DFT results

| Crystal | Symmetry | Method | Result | measured |
|---|---|---|---|---|
| Fe$_4$MnZr | F$\bar{4}$3m, cubic | r²SCAN | volume 14 Å³/atom | - |
| Pt2ZrS6 | P-31m | r2SCAN+rVV10 | formation energy -0.8 eV/atom | - |
| Co$_2$YTlO$_6$ | Pmc2$_1$, orthorhombic | r2SCAN+U | density 8.18 g/cm³ | - |
| Eu$_2$CaH$_6$ | P$\bar{6}$2m, hexagonal | r2SCAN+U, with Eu²⁺ and U = 5 eV | position of the lowest empty 4f level by r2SCAN+U 11.2 eV; position of the highest filled 4f level by r2SCAN+U 1.0 eV | - |
| copper niobium sulfide | I222, orthorhombic | r2SCAN+rVV10 | volume 19 Å³/atom | Cu3NbS4 (P-43m): volume 20.80 Å³/atom (294 K, diffraction) |
| ScFr$_2$Br$_5$ | P4/mmm, tetragonal | r2SCAN+rVV10 | calculated band gap 3.1 eV | - |
| magnesium hexafluorosilicate | Fm$\bar{3}$m, cubic | G₀W₀@r2SCAN | calculated excess of the least direct gap over the band gap by G0W0, before the exciton 0.00 eV | - |
| CuCs$_2$As | Cmcm, orthorhombic | HSE | calculated band gap 1.7 eV | - |